Formula & Space group & System & Method & Remark & Result & lab value \\
\hline
K₃NbO₈ & I4̄2m & neutral O vacancy defect (3-fold site), periodic cell with 24 atoms & r2SCAN & - & mean outward shift of the defect site's first shell of neighbours -0.809 Å; largest shift of a host atom 0.810 Å & - \\
ordered RuP₀.₅As₀.₅(010) slab & Pmc2₁ & 6.5 Å thick layer & PBEsol & - & work function 4.1 eV & - \\
Hf₃S₅Se & Cm & - & rVV10 & - & computed smallest direct gap 0.831 eV & Hf3S5Se (alloy, P-3m1): band gap = 1.73 eV (300 K, optical absorption edge) \\
CoCu(112̄0) slab & P6̄m2 & 6.1 Å thick layer & PBEsol & - & net magnetic moment 0.8 μB per atom & - \\
monoclinic InGaO3 & C2/m & (100) surface, 12.7 Å film & LDA & doubtful: it includes the strain energy of another functional's geometry & surface energy 0.6 J/m² & - \\
Cu₂InAlO₄ & P3̄m1 & - & SevenNet-0 (machine-learned potential) & - & shear modulus (Hill average) 37.47 GPa; Young's modulus (Hill average) 103.1 GPa; elastic constant C11 164.8 GPa; elastic constant C12 84.63 GPa; elastic constant C13 107.2 GPa; elastic constant C33 451.1 GPa & - \\
ordered Ta₀.₂Nb₀.₈N & P6̄m2 & - & PBEsol & - & density of states within about 0.4 eV of the Fermi level 0.115 states/eV per atom & - \\
Cd5SeTe4 & R3m & - & PBE & - & formation energy -0.5 eV per atom & - \\
SnSi₂ & P3m1 & - & PBEsol & - & formation energy 0.1 eV per atom & - \\
alpha-quartz GeO₂(0001) slab & P3₁21 & 7.6 Å thick layer & PBE0@PBE & - & computed smallest direct gap 5.387 eV & bulk GeO2 (hexagonal, quartz type, P3121): band gap = 6.6 eV \\
WC-type TaN(112̄0) slab & - & 10.3 Å thick layer & PET-OMat-S (machine-learned potential) & - & surface energy 2.6 J/m² & - \\
NaLi₂S₃ & Amm2 & - & PET-OMat-S (machine-learned potential) & doubtful: the cell and its end members may not have kept one structure & energy of mixing from NaS and LiS in the P-62m structure 34.95 meV/atom & - \\
wurtzite CdSe & P63mc & (10-10) surface, 14.9 Å film & PBEsol & - & electron affinity 4.7 eV & CdSe (hexagonal, P63mc): electron affinity = 4.95 eV \\
SbOBr & - & sheet & PBE0@PBE & - & computed band gap 3.3 eV & - \\
ordered In₀.₅Ga₀.₅As(112̄0) slab & R3m & 4.2 Å thick layer & PBE & - & computed band gap 1.5 eV & In0.5Ga0.5As (alloy, F-43m): band gap = 0.72 eV (polycrystal, 300 K, direct, n = 5e16 to 2.5e18 cm-3, photoconductivity) \\
In2NSb & R3m & (11-20) surface, 5.8 Å film & PBEsol & - & density of states within about 0.2 eV of the Fermi level 0.222 states/eV per atom & - \\
Y₂Sc₃InN₆ & Cm & - & PBEsol & - & volume 12 Å³ per atom & - \\
Ta₂NbSi₆ & C222 & neutral Nb-on-Ta antisite, periodic cell with 36 atoms & PBE & - & mean outward shift of the defect site's first shell of neighbours -0.003 Å; largest shift of a host atom 0.005 Å & - \\
Y₂LaScSi₄O₁₄ & C2 & - & RPBE & - & mean electron effective mass 3.07 electron masses & - \\
Ta₂O₅(010) slab & Pmmn & 6.5 Å thick layer & LDA & - & ionization potential 5.8 eV & - \\
Si₅CGe₄(112̄0) slab & R3m & 3.8 Å thick layer & PBEsol & - & ionization potential 5.0 eV & - \\
YGaAlN₃ & Cc & - & PBEsol & - & mean electronic relative permittivity 5.869 & - \\
GaAl3N4 & R-3m & - & revPBE & - & computed widest gap near the Fermi level 2.995 eV; computed gap between filled and empty levels 2.995 eV & Al0.75Ga0.25N (alloy, wurtzite, P63mc): band gap = 5.25 eV (film, 300 K, deep-UV photoluminescence) \\
TiMoN₂ & C2/m & neutral N vacancy defect (next to 4 Mo and 2 Ti), 32 atoms per supercell, pure elements as reference & PET-OMat-S (machine-learned potential) & - & formation energy 2.4 eV & - \\